DFT results

Formula, Space group, Case, Method, Computed band gap [eV], experiment
GeIr2P2Si, Pm, 1 + 1 superlattice, HSE06, 0.45, -
C6MoSi3VW, P3m1, 2 + 2 superlattice, PBEsol, 0.00, -
Co2AgSn, P4/mmm, -, HSE06, 0.00, -
Fe2Ni2TaZn, Imm2, 1 + 1 superlattice, PBEsol+DMFT, 0.00, -
TaTi, P-6m2, 1 + 1 superlattice, HSE06, 0.00, -
titanium disulfide (TiS2), R-3m, -, HSE06, 0.57, "TiS2 (P-3m1): band gap = 0.3 eV (give or take 0.1, an indirect gap, at an unstated temperature, by angle-resolved photoemission, on a nearly stoichiometric sample)"
DyKO2, R-3m, -, HSE06, 0.00, -
La2AlFeO6, Fm-3m, 1 + 1 superlattice, vdW-DF2, 0.00, -